DFT results

- hexagonal CW, +3% biaxial strain parallel to (11-20), zero out-of-plane strain: PET-MAD-S 1.6 (machine-learned potential) (remark: without LO-TO splitting) highest-frequency Γ mode without LO–TO splitting 548 1/cm
- BiIO6Rb2 [Fm-3m]: DFT-PBEsol (remark: doubtful) εs 31.8
- AlInSb2 [Pmm2]: DFT-r2SCAN density 4.969 g/cm^3, mean NN distance 2.734 Å, lattice parameter a 4.498 Å, lattice parameter b 4.498 Å, lattice parameter c 19.09 Å, average Sb-site bond length (4 nearest neighbors) 2.756 Å
- LaMg2Zn3 [P6/mmm]: PET-OMat-S (machine-learned potential) (remark: without LO-TO splitting) highest-frequency Γ mode without LO–TO splitting 278 1/cm
- GeO8Si2Ti [Immm]: r²SCAN+D3(BJ) average electron effective mass 1.19 m0
- La4Na2OS11Ta2 [P1]: DFT-r2SCAN (remark: without LO-TO splitting) highest-frequency Γ mode without LO–TO splitting 663 1/cm
- hexagonal close-packed Ni: DFT-r2SCAN volume per atom 10.5 Å³ per atom; vs experiment: Ni (Fm-3m): volume = 10.94 Å³/atom (diffraction)
- Cd2Mg2S3Se [R3m]: DFT-r2SCAN volume per atom 24.9 Å³ per atom
- Al2B2GaP5 [Cm]: HISS hardness (Vickers, empirical estimate) 12.51 GPa, longitudinal sound velocity vl (polycrystalline) 8.633 km s⁻¹, vt (polycrystal) 5.212 km s⁻¹, Debye characteristic temperature from elastic data 676.0 K
- SiY2 [Cmcm]: DFT-HSE06 (remark: doubtful: it includes the strain energy of another functional's geometry) heat of formation -0.67 eV atom⁻¹
- Al [Cmcm]: DFT-HSE06 theoretical band gap 0.00 eV; vs experiment: Al (phase not stated): band gap = 0 eV (a metal, no gap)
- Al3GaN3P [P3m1]: DFT-r2SCAN (remark: doubtful: it includes the strain energy of another functional's geometry) heat of formation -0.98 eV atom⁻¹
- AsBi2PSc4 [P2/m], at 1.5 gigapascals: DFT-PBEsol (remark: without LO-TO splitting) highest-frequency Γ mode without LO–TO splitting 310 1/cm
- Hf2NSi [P63/mmc]: TM heat of formation -1.25 eV atom⁻¹
- FeNi4 [I4/m]: TM heat of formation -0.04 eV atom⁻¹
- ZrS2Br2 [C2/m], +2% biaxial strain in the (001) plane: PET-OMat-S+D3(BJ) (machine-learned potential) volume per atom 26.4 Å³ per atom